Simulation summary

With Boltzmann equation in PET-MAD, on a structure that the potential relaxed and DFT didn't, we obtain for orthorhombic AuRbSnTe₃ [Ibam] (temperature: 300) a mean lattice thermal conductivity at 300 K by the Boltzmann equation in a learned potential of 0.27 W/(m K), a lattice thermal conductivity in its best direction at 300 K by the Boltzmann equation in a learned potential of 0.39 W/(m K), a lattice thermal conductivity in its worst direction at 300 K by the Boltzmann equation in a learned potential of 0.21 W/(m K), a ratio of the best direction's lattice thermal conductivity to the worst's at 300 K by the Boltzmann equation in a learned potential of 1.84, a mean lattice thermal conductivity with one isotope of each element at 300 K by the Boltzmann equation in a learned potential of 0.28 W/(m K) and a mean width of the phonons, as a share of their frequency, at 300 K by the Boltzmann equation in a learned potential of 6.15 %. Calculations on HfVO4 [Pca21] (temperature: 300) with Boltzmann equation in PET-OMat, on a structure that the potential relaxed and DFT didn't yield a mean lattice thermal conductivity at 300 K by the Boltzmann equation in a learned potential of 3.20 W/(m K), a lattice thermal conductivity in its best direction at 300 K by the Boltzmann equation in a learned potential of 3.98 W/(m K), a lattice thermal conductivity in its worst direction at 300 K by the Boltzmann equation in a learned potential of 2.79 W/(m K), a ratio of the best direction's lattice thermal conductivity to the worst's at 300 K by the Boltzmann equation in a learned potential of 1.43, a mean lattice thermal conductivity with one isotope of each element at 300 K by the Boltzmann equation in a learned potential of 3.20 W/(m K) and a mean width of the phonons, as a share of their frequency, at 300 K by the Boltzmann equation in a learned potential of 2.10 %. With Boltzmann equation in PET-MAD, on a structure that the potential relaxed and DFT didn't, we obtain for hexagonal yttrium phosphate [P6₂22] (temperature: 300) a mean lattice thermal conductivity at 300 K by the Boltzmann equation in a learned potential of 3.20 W/(m K), a lattice thermal conductivity in its best direction at 300 K by the Boltzmann equation in a learned potential of 4.42 W/(m K), a lattice thermal conductivity in its worst direction at 300 K by the Boltzmann equation in a learned potential of 2.60 W/(m K), a ratio of the best direction's lattice thermal conductivity to the worst's at 300 K by the Boltzmann equation in a learned potential of 1.70, a mean lattice thermal conductivity with one isotope of each element at 300 K by the Boltzmann equation in a learned potential of 3.23 W/(m K) and a mean width of the phonons, as a share of their frequency, at 300 K by the Boltzmann equation in a learned potential of 2.19 %. When YPO4 (I41/amd) is measured, the thermal conductivity is 12.02 W/(m K) (polycrystal, 98% dense, 293 K, from thermal diffusivity and specific heat). With Boltzmann equation in PET-MAD, on a structure that the potential relaxed and DFT didn't, we obtain for cubic Ge₁₂In₄K₄Si₇ [P4̄3n] (temperature: 300) a mean lattice thermal conductivity at 300 K by the Boltzmann equation in a learned potential of 1.65 W/(m K), a lattice thermal conductivity in its best direction at 300 K by the Boltzmann equation in a learned potential of 1.65 W/(m K), a lattice thermal conductivity in its worst direction at 300 K by the Boltzmann equation in a learned potential of 1.65 W/(m K), a ratio of the best direction's lattice thermal conductivity to the worst's at 300 K by the Boltzmann equation in a learned potential of 1.00, a mean lattice thermal conductivity with one isotope of each element at 300 K by the Boltzmann equation in a learned potential of 1.67 W/(m K) and a mean width of the phonons, as a share of their frequency, at 300 K by the Boltzmann equation in a learned potential of 3.56 %. Calculations on rhombohedral yttrium borate [R3̄c] (temperature: 300) with Boltzmann equation in PET-MAD, on a structure that the potential relaxed and DFT didn't yield a mean lattice thermal conductivity at 300 K by the Boltzmann equation in a learned potential of 6.90 W/(m K), a lattice thermal conductivity in its best direction at 300 K by the Boltzmann equation in a learned potential of 7.31 W/(m K), a lattice thermal conductivity in its worst direction at 300 K by the Boltzmann equation in a learned potential of 6.70 W/(m K), a ratio of the best direction's lattice thermal conductivity to the worst's at 300 K by the Boltzmann equation in a learned potential of 1.09, a mean lattice thermal conductivity with one isotope of each element at 300 K by the Boltzmann equation in a learned potential of 6.99 W/(m K) and a mean width of the phonons, as a share of their frequency, at 300 K by the Boltzmann equation in a learned potential of 1.89 %. With Boltzmann equation in PET-MAD, on a structure that the potential relaxed and DFT didn't, we obtain for rhombohedral AcLa₃O₁₄Sn₄ [R3̄m] (temperature: 300) a mean lattice thermal conductivity at 300 K by the Boltzmann equation in a learned potential of 4.36 W/(m K), a lattice thermal conductivity in its best direction at 300 K by the Boltzmann equation in a learned potential of 4.94 W/(m K), a lattice thermal conductivity in its worst direction at 300 K by the Boltzmann equation in a learned potential of 4.07 W/(m K), a ratio of the best direction's lattice thermal conductivity to the worst's at 300 K by the Boltzmann equation in a learned potential of 1.22, a mean lattice thermal conductivity with one isotope of each element at 300 K by the Boltzmann equation in a learned potential of 4.37 W/(m K) and a mean width of the phonons, as a share of their frequency, at 300 K by the Boltzmann equation in a learned potential of 2.40 %. Calculations on BAsO4 [I-4] (temperature: 300) with Boltzmann equation in PET-MAD, on a structure that the potential relaxed and DFT didn't yield a mean lattice thermal conductivity at 300 K by the Boltzmann equation in a learned potential of 39.90 W/(m K), a lattice thermal conductivity in its best direction at 300 K by the Boltzmann equation in a learned potential of 42.98 W/(m K), a lattice thermal conductivity in its worst direction at 300 K by the Boltzmann equation in a learned potential of 33.74 W/(m K), a ratio of the best direction's lattice thermal conductivity to the worst's at 300 K by the Boltzmann equation in a learned potential of 1.27, a mean lattice thermal conductivity with one isotope of each element at 300 K by the Boltzmann equation in a learned potential of 40.01 W/(m K) and a mean width of the phonons, as a share of their frequency, at 300 K by the Boltzmann equation in a learned potential of 0.69 %. Calculations on EuTa2WS6 [Amm2] (temperature: 300) with Boltzmann equation in PET-OMat, on a structure that the potential relaxed and DFT didn't yield a mean lattice thermal conductivity at 300 K by the Boltzmann equation in a learned potential of 12.25 W/(m K), a lattice thermal conductivity in its best direction at 300 K by the Boltzmann equation in a learned potential of 22.53 W/(m K), a lattice thermal conductivity in its worst direction at 300 K by the Boltzmann equation in a learned potential of 3.98 W/(m K), a ratio of the best direction's lattice thermal conductivity to the worst's at 300 K by the Boltzmann equation in a learned potential of 5.66, a mean lattice thermal conductivity with one isotope of each element at 300 K by the Boltzmann equation in a learned potential of 12.49 W/(m K) and a mean width of the phonons, as a share of their frequency, at 300 K by the Boltzmann equation in a learned potential of 0.36 %. With Boltzmann equation in PET-MAD, on a structure that the potential relaxed and DFT didn't, we obtain for monoclinic Lu₂MoO₆ [P2/c] (temperature: 300) a mean lattice thermal conductivity at 300 K by the Boltzmann equation in a learned potential of 3.43 W/(m K), a mean lattice thermal conductivity with one isotope of each element at 300 K by the Boltzmann equation in a learned potential of 3.44 W/(m K), a mean width of the phonons, as a share of their frequency, at 300 K by the Boltzmann equation in a learned potential of 2.30 %, a share of the lattice thermal conductivity that is tunnelling between modes at 300 K by the Boltzmann equation in a learned potential of 13.42 %, a share of the heat-carrying phonons' scattering that is by four-phonon collisions at 300 K by the Boltzmann equation in a learned potential of 4.3 % and a free path beyond which half of the heat is carried at 300 K by the Boltzmann equation in a learned potential of 35.5 nm. Calculations on tetragonal scandium arsenate [I4₁/amd] (temperature: 300) with Boltzmann equation in PET-MAD, on a structure that the potential relaxed and DFT didn't yield a mean lattice thermal conductivity at 300 K by the Boltzmann equation in a learned potential of 11.06 W/(m K), a lattice thermal conductivity in its best direction at 300 K by the Boltzmann equation in a learned potential of 13.62 W/(m K), a lattice thermal conductivity in its worst direction at 300 K by the Boltzmann equation in a learned potential of 9.77 W/(m K), a ratio of the best direction's lattice thermal conductivity to the worst's at 300 K by the Boltzmann equation in a learned potential of 1.39, a mean lattice thermal conductivity with one isotope of each element at 300 K by the Boltzmann equation in a learned potential of 11.07 W/(m K) and a mean width of the phonons, as a share of their frequency, at 300 K by the Boltzmann equation in a learned potential of 1.49 %. Calculations on monoclinic Al₂Ba₃Ga₄O₁₂SrTe [Cm] (temperature: 300) with Boltzmann equation in PET-MAD, on a structure that the potential relaxed and DFT didn't yield a mean lattice thermal conductivity at 300 K by the Boltzmann equation in a learned potential of 1.06 W/(m K), a lattice thermal conductivity in its best direction at 300 K by the Boltzmann equation in a learned potential of 1.22 W/(m K), a lattice thermal conductivity in its worst direction at 300 K by the Boltzmann equation in a learned potential of 0.97 W/(m K), a ratio of the best direction's lattice thermal conductivity to the worst's at 300 K by the Boltzmann equation in a learned potential of 1.25, a mean lattice thermal conductivity with one isotope of each element at 300 K by the Boltzmann equation in a learned potential of 1.07 W/(m K) and a mean width of the phonons, as a share of their frequency, at 300 K by the Boltzmann equation in a learned potential of 4.23 %. With Boltzmann equation in PET-MAD, on a structure that the potential relaxed and DFT didn't, we obtain for LaSb3O6 [P4332] (temperature: 300) a mean lattice thermal conductivity at 300 K by the Boltzmann equation in a learned potential of 1.04 W/(m K), a lattice thermal conductivity in its best direction at 300 K by the Boltzmann equation in a learned potential of 1.04 W/(m K), a lattice thermal conductivity in its worst direction at 300 K by the Boltzmann equation in a learned potential of 1.04 W/(m K), a ratio of the best direction's lattice thermal conductivity to the worst's at 300 K by the Boltzmann equation in a learned potential of 1.00, a mean lattice thermal conductivity with one isotope of each element at 300 K by the Boltzmann equation in a learned potential of 1.04 W/(m K) and a mean width of the phonons, as a share of their frequency, at 300 K by the Boltzmann equation in a learned potential of 3.19 %. Calculations on AlRhO3 [P63/mmc] (temperature: 300) with Boltzmann equation in PET-MAD, on a structure that the potential relaxed and DFT didn't yield a mean lattice thermal conductivity at 300 K by the Boltzmann equation in a learned potential of 76.77 W/(m K), a lattice thermal conductivity in its best direction at 300 K by the Boltzmann equation in a learned potential of 99.76 W/(m K), a lattice thermal conductivity in its worst direction at 300 K by the Boltzmann equation in a learned potential of 30.80 W/(m K), a ratio of the best direction's lattice thermal conductivity to the worst's at 300 K by the Boltzmann equation in a learned potential of 3.24, a mean lattice thermal conductivity with one isotope of each element at 300 K by the Boltzmann equation in a learned potential of 76.94 W/(m K) and a mean width of the phonons, as a share of their frequency, at 300 K by the Boltzmann equation in a learned potential of 0.42 %. Calculations on trigonal CuMoO₄Zn₂ [P3̄m1] (temperature: 300) with Boltzmann equation in PET-OMat, on a structure that the potential relaxed and DFT didn't yield a mean lattice thermal conductivity at 300 K by the Boltzmann equation in a learned potential of 27.28 W/(m K), a lattice thermal conductivity in its best direction at 300 K by the Boltzmann equation in a learned potential of 32.19 W/(m K), a lattice thermal conductivity in its worst direction at 300 K by the Boltzmann equation in a learned potential of 17.44 W/(m K), a ratio of the best direction's lattice thermal conductivity to the worst's at 300 K by the Boltzmann equation in a learned potential of 1.85, a mean lattice thermal conductivity with one isotope of each element at 300 K by the Boltzmann equation in a learned potential of 29.53 W/(m K) and a mean width of the phonons, as a share of their frequency, at 300 K by the Boltzmann equation in a learned potential of 0.76 %. With Boltzmann equation in PET-MAD, on a structure that the potential relaxed and DFT didn't, we obtain for orthorhombic GaSb₉Sr₁₁ [Iba2] (temperature: 300) a mean lattice thermal conductivity at 300 K by the Boltzmann equation in a learned potential of 0.51 W/(m K), a lattice thermal conductivity in its best direction at 300 K by the Boltzmann equation in a learned potential of 0.53 W/(m K), a lattice thermal conductivity in its worst direction at 300 K by the Boltzmann equation in a learned potential of 0.48 W/(m K), a ratio of the best direction's lattice thermal conductivity to the worst's at 300 K by the Boltzmann equation in a learned potential of 1.09, a mean lattice thermal conductivity with one isotope of each element at 300 K by the Boltzmann equation in a learned potential of 0.51 W/(m K) and a mean width of the phonons, as a share of their frequency, at 300 K by the Boltzmann equation in a learned potential of 2.77 %. With Boltzmann equation in PET-MAD, on a structure that the potential relaxed and DFT didn't, we obtain for orthorhombic CaMg₅Pb₃ [Imm2] (temperature: 300) a mean lattice thermal conductivity at 300 K by the Boltzmann equation in a learned potential of 2.48 W/(m K), a lattice thermal conductivity in its best direction at 300 K by the Boltzmann equation in a learned potential of 3.03 W/(m K), a lattice thermal conductivity in its worst direction at 300 K by the Boltzmann equation in a learned potential of 2.01 W/(m K), a ratio of the best direction's lattice thermal conductivity to the worst's at 300 K by the Boltzmann equation in a learned potential of 1.51, a mean lattice thermal conductivity with one isotope of each element at 300 K by the Boltzmann equation in a learned potential of 2.51 W/(m K) and a mean width of the phonons, as a share of their frequency, at 300 K by the Boltzmann equation in a learned potential of 1.97 %. With Boltzmann equation in PET-MAD, on a structure that the potential relaxed and DFT didn't, we obtain for orthorhombic Cs₂GaInO₄ [Pbca] (temperature: 300) a mean lattice thermal conductivity at 300 K by the Boltzmann equation in a learned potential of 0.80 W/(m K), a lattice thermal conductivity in its best direction at 300 K by the Boltzmann equation in a learned potential of 0.86 W/(m K), a lattice thermal conductivity in its worst direction at 300 K by the Boltzmann equation in a learned potential of 0.70 W/(m K), a ratio of the best direction's lattice thermal conductivity to the worst's at 300 K by the Boltzmann equation in a learned potential of 1.22, a mean lattice thermal conductivity with one isotope of each element at 300 K by the Boltzmann equation in a learned potential of 0.80 W/(m K) and a mean width of the phonons, as a share of their frequency, at 300 K by the Boltzmann equation in a learned potential of 7.51 %. Calculations on rhombohedral Al₁₀O₁₆Zn [R3m] (temperature: 300, grain: 20) with Boltzmann equation in PET-MAD, on a structure that the potential relaxed and DFT didn't yield a mean lattice thermal conductivity at 300 K by the Boltzmann equation in a learned potential of 19.12 W/(m K), a lattice thermal conductivity in its best direction at 300 K by the Boltzmann equation in a learned potential of 20.95 W/(m K), a lattice thermal conductivity in its worst direction at 300 K by the Boltzmann equation in a learned potential of 15.46 W/(m K), a ratio of the best direction's lattice thermal conductivity to the worst's at 300 K by the Boltzmann equation in a learned potential of 1.36, a mean lattice thermal conductivity with one isotope of each element at 300 K by the Boltzmann equation in a learned potential of 19.44 W/(m K) and a mean width of the phonons, as a share of their frequency, at 300 K by the Boltzmann equation in a learned potential of 0.83 %. With Boltzmann equation in PET-MAD, on a structure that the potential relaxed and DFT didn't, we obtain for monoclinic O₁₆Po₇Pt [C2] (temperature: 300) a mean lattice thermal conductivity at 300 K by the Boltzmann equation in a learned potential of 1.70 W/(m K), a lattice thermal conductivity in its best direction at 300 K by the Boltzmann equation in a learned potential of 1.87 W/(m K), a lattice thermal conductivity in its worst direction at 300 K by the Boltzmann equation in a learned potential of 1.61 W/(m K), a ratio of the best direction's lattice thermal conductivity to the worst's at 300 K by the Boltzmann equation in a learned potential of 1.16, a mean lattice thermal conductivity with one isotope of each element at 300 K by the Boltzmann equation in a learned potential of 1.70 W/(m K) and a mean width of the phonons, as a share of their frequency, at 300 K by the Boltzmann equation in a learned potential of 3.25 %. Calculations on Nd4Hf3O12 [R-3] (temperature: 300) with Boltzmann equation in PET-OMat, on a structure that the potential relaxed and DFT didn't yield a mean lattice thermal conductivity at 300 K by the Boltzmann equation in a learned potential of 2.37 W/(m K), a lattice thermal conductivity in its best direction at 300 K by the Boltzmann equation in a learned potential of 2.72 W/(m K), a lattice thermal conductivity in its worst direction at 300 K by the Boltzmann equation in a learned potential of 1.66 W/(m K), a ratio of the best direction's lattice thermal conductivity to the worst's at 300 K by the Boltzmann equation in a learned potential of 1.64, a mean lattice thermal conductivity with one isotope of each element at 300 K by the Boltzmann equation in a learned potential of 2.37 W/(m K) and a mean width of the phonons, as a share of their frequency, at 300 K by the Boltzmann equation in a learned potential of 4.14 %. Calculations on tetragonal AgIn₂NaTe₄ [I4̄] (temperature: 300) with Boltzmann equation in PET-MAD, on a structure that the potential relaxed and DFT didn't yield a mean lattice thermal conductivity at 300 K by the Boltzmann equation in a learned potential of 0.72 W/(m K), a lattice thermal conductivity in its best direction at 300 K by the Boltzmann equation in a learned potential of 0.75 W/(m K), a lattice thermal conductivity in its worst direction at 300 K by the Boltzmann equation in a learned potential of 0.66 W/(m K), a ratio of the best direction's lattice thermal conductivity to the worst's at 300 K by the Boltzmann equation in a learned potential of 1.13, a mean lattice thermal conductivity with one isotope of each element at 300 K by the Boltzmann equation in a learned potential of 0.72 W/(m K) and a mean width of the phonons, as a share of their frequency, at 300 K by the Boltzmann equation in a learned potential of 4.39 %. Calculations on rhombohedral CsRb₂Re₄Se₂Te₈Tl [R3] (temperature: 300) with Boltzmann equation in PET-MAD, on a structure that the potential relaxed and DFT didn't yield a mean lattice thermal conductivity at 300 K by the Boltzmann equation in a learned potential of 0.14 W/(m K), a lattice thermal conductivity in its best direction at 300 K by the Boltzmann equation in a learned potential of 0.14 W/(m K), a lattice thermal conductivity in its worst direction at 300 K by the Boltzmann equation in a learned potential of 0.13 W/(m K), a ratio of the best direction's lattice thermal conductivity to the worst's at 300 K by the Boltzmann equation in a learned potential of 1.09, a mean lattice thermal conductivity with one isotope of each element at 300 K by the Boltzmann equation in a learned potential of 0.14 W/(m K) and a mean width of the phonons, as a share of their frequency, at 300 K by the Boltzmann equation in a learned potential of 7.40 %. Calculations on orthorhombic GaRbSb₄ [Pnma] (temperature: 300) with Boltzmann equation in PET-MAD, on a structure that the potential relaxed and DFT didn't yield a mean lattice thermal conductivity at 300 K by the Boltzmann equation in a learned potential of 1.27 W/(m K), a lattice thermal conductivity in its best direction at 300 K by the Boltzmann equation in a learned potential of 2.52 W/(m K), a lattice thermal conductivity in its worst direction at 300 K by the Boltzmann equation in a learned potential of 0.58 W/(m K), a ratio of the best direction's lattice thermal conductivity to the worst's at 300 K by the Boltzmann equation in a learned potential of 4.34, a mean lattice thermal conductivity with one isotope of each element at 300 K by the Boltzmann equation in a learned potential of 1.28 W/(m K) and a mean width of the phonons, as a share of their frequency, at 300 K by the Boltzmann equation in a learned potential of 1.40 %. Calculations on rhombohedral LaTe₂Tl [R3̄m] (temperature: 300) with Boltzmann equation in PET-MAD, on a structure that the potential relaxed and DFT didn't yield a mean lattice thermal conductivity at 300 K by the Boltzmann equation in a learned potential of 0.52 W/(m K), a lattice thermal conductivity in its best direction at 300 K by the Boltzmann equation in a learned potential of 0.61 W/(m K), a lattice thermal conductivity in its worst direction at 300 K by the Boltzmann equation in a learned potential of 0.33 W/(m K), a ratio of the best direction's lattice thermal conductivity to the worst's at 300 K by the Boltzmann equation in a learned potential of 1.86, a mean lattice thermal conductivity with one isotope of each element at 300 K by the Boltzmann equation in a learned potential of 0.52 W/(m K) and a mean width of the phonons, as a share of their frequency, at 300 K by the Boltzmann equation in a learned potential of 5.48 %. Calculations on monoclinic yttrium disilicate [P2₁/c] (temperature: 300) with Boltzmann equation in PET-MAD, on a structure that the potential relaxed and DFT didn't yield a mean lattice thermal conductivity at 300 K by the Boltzmann equation in a learned potential of 6.00 W/(m K), a lattice thermal conductivity in its best direction at 300 K by the Boltzmann equation in a learned potential of 6.84 W/(m K), a lattice thermal conductivity in its worst direction at 300 K by the Boltzmann equation in a learned potential of 5.51 W/(m K), a ratio of the best direction's lattice thermal conductivity to the worst's at 300 K by the Boltzmann equation in a learned potential of 1.24, a mean lattice thermal conductivity with one isotope of each element at 300 K by the Boltzmann equation in a learned potential of 6.00 W/(m K) and a mean width of the phonons, as a share of their frequency, at 300 K by the Boltzmann equation in a learned potential of 1.72 %. Experiment gives Y2Si2O7 (C2/m) a thermal conductivity of 6.3 W/(m K) (polycrystal, 295 K, steady-state thermoreflectance). With Boltzmann equation in PET-MAD, on a structure that the potential relaxed and DFT didn't, we obtain for monoclinic Mg₃O₁₂PdTlV₃ [C2/c] (temperature: 300) a mean lattice thermal conductivity at 300 K by the Boltzmann equation in a learned potential of 2.37 W/(m K), a lattice thermal conductivity in its best direction at 300 K by the Boltzmann equation in a learned potential of 2.61 W/(m K), a lattice thermal conductivity in its worst direction at 300 K by the Boltzmann equation in a learned potential of 2.19 W/(m K), a ratio of the best direction's lattice thermal conductivity to the worst's at 300 K by the Boltzmann equation in a learned potential of 1.19, a mean lattice thermal conductivity with one isotope of each element at 300 K by the Boltzmann equation in a learned potential of 2.39 W/(m K) and a mean width of the phonons, as a share of their frequency, at 300 K by the Boltzmann equation in a learned potential of 2.00 %. With Boltzmann equation in PET-MAD, on a structure that the potential relaxed and DFT didn't, we obtain for monoclinic CsGe [C2/c] (temperature: 300) a mean lattice thermal conductivity at 300 K by the Boltzmann equation in a learned potential of 0.24 W/(m K), a lattice thermal conductivity in its best direction at 300 K by the Boltzmann equation in a learned potential of 0.26 W/(m K), a lattice thermal conductivity in its worst direction at 300 K by the Boltzmann equation in a learned potential of 0.22 W/(m K), a ratio of the best direction's lattice thermal conductivity to the worst's at 300 K by the Boltzmann equation in a learned potential of 1.20, a mean lattice thermal conductivity with one isotope of each element at 300 K by the Boltzmann equation in a learned potential of 0.24 W/(m K) and a mean width of the phonons, as a share of their frequency, at 300 K by the Boltzmann equation in a learned potential of 7.62 %. Calculations on monoclinic BiCsSb [C2/m] (temperature: 300) with Boltzmann equation in PET-MAD, on a structure that the potential relaxed and DFT didn't yield a mean lattice thermal conductivity at 300 K by the Boltzmann equation in a learned potential of 0.43 W/(m K), a lattice thermal conductivity in its best direction at 300 K by the Boltzmann equation in a learned potential of 0.54 W/(m K), a lattice thermal conductivity in its worst direction at 300 K by the Boltzmann equation in a learned potential of 0.33 W/(m K), a ratio of the best direction's lattice thermal conductivity to the worst's at 300 K by the Boltzmann equation in a learned potential of 1.62, a mean lattice thermal conductivity with one isotope of each element at 300 K by the Boltzmann equation in a learned potential of 0.43 W/(m K) and a mean width of the phonons, as a share of their frequency, at 300 K by the Boltzmann equation in a learned potential of 5.53 %. Calculations on ZnSnP2 [Pna21] (temperature: 300) with Boltzmann equation in PET-MAD, on a structure that the potential relaxed and DFT didn't yield a mean lattice thermal conductivity at 300 K by the Boltzmann equation in a learned potential of 35.86 W/(m K), a lattice thermal conductivity in its best direction at 300 K by the Boltzmann equation in a learned potential of 36.70 W/(m K), a lattice thermal conductivity in its worst direction at 300 K by the Boltzmann equation in a learned potential of 34.93 W/(m K), a ratio of the best direction's lattice thermal conductivity to the worst's at 300 K by the Boltzmann equation in a learned potential of 1.05, a mean lattice thermal conductivity with one isotope of each element at 300 K by the Boltzmann equation in a learned potential of 40.33 W/(m K) and a mean width of the phonons, as a share of their frequency, at 300 K by the Boltzmann equation in a learned potential of 0.40 %. Experimentally, ZnSnP2 (I-42d) has a thermal conductivity of 4.2 W/(m K) (polycrystal, 300 K, flash thermal diffusivity). With Boltzmann equation in PET-MAD, on a structure that the potential relaxed and DFT didn't, we obtain for La2Sn2O7 [Fd-3m] (temperature: 300) a mean lattice thermal conductivity at 300 K by the Boltzmann equation in a learned potential of 5.99 W/(m K), a lattice thermal conductivity in its best direction at 300 K by the Boltzmann equation in a learned potential of 5.99 W/(m K), a lattice thermal conductivity in its worst direction at 300 K by the Boltzmann equation in a learned potential of 5.99 W/(m K), a ratio of the best direction's lattice thermal conductivity to the worst's at 300 K by the Boltzmann equation in a learned potential of 1.00, a mean lattice thermal conductivity with one isotope of each element at 300 K by the Boltzmann equation in a learned potential of 6.01 W/(m K) and a mean width of the phonons, as a share of their frequency, at 300 K by the Boltzmann equation in a learned potential of 2.19 %. With Boltzmann equation in PET-MAD, on a structure that the potential relaxed and DFT didn't, we obtain for rhombohedral CaMgS₂ [R3̄m] (temperature: 300) a mean lattice thermal conductivity at 300 K by the Boltzmann equation in a learned potential of 9.92 W/(m K), a lattice thermal conductivity in its best direction at 300 K by the Boltzmann equation in a learned potential of 11.19 W/(m K), a lattice thermal conductivity in its worst direction at 300 K by the Boltzmann equation in a learned potential of 9.28 W/(m K), a ratio of the best direction's lattice thermal conductivity to the worst's at 300 K by the Boltzmann equation in a learned potential of 1.21, a mean lattice thermal conductivity with one isotope of each element at 300 K by the Boltzmann equation in a learned potential of 10.31 W/(m K) and a mean width of the phonons, as a share of their frequency, at 300 K by the Boltzmann equation in a learned potential of 1.32 %. With Boltzmann equation in PET-MAD, on a structure that the potential relaxed and DFT didn't, we obtain for rhombohedral scandium borate [R3̄c] (temperature: 300) a mean lattice thermal conductivity at 300 K by the Boltzmann equation in a learned potential of 16.41 W/(m K), a lattice thermal conductivity in its best direction at 300 K by the Boltzmann equation in a learned potential of 17.08 W/(m K), a lattice thermal conductivity in its worst direction at 300 K by the Boltzmann equation in a learned potential of 16.08 W/(m K), a ratio of the best direction's lattice thermal conductivity to the worst's at 300 K by the Boltzmann equation in a learned potential of 1.06, a mean lattice thermal conductivity with one isotope of each element at 300 K by the Boltzmann equation in a learned potential of 16.57 W/(m K) and a mean width of the phonons, as a share of their frequency, at 300 K by the Boltzmann equation in a learned potential of 1.20 %.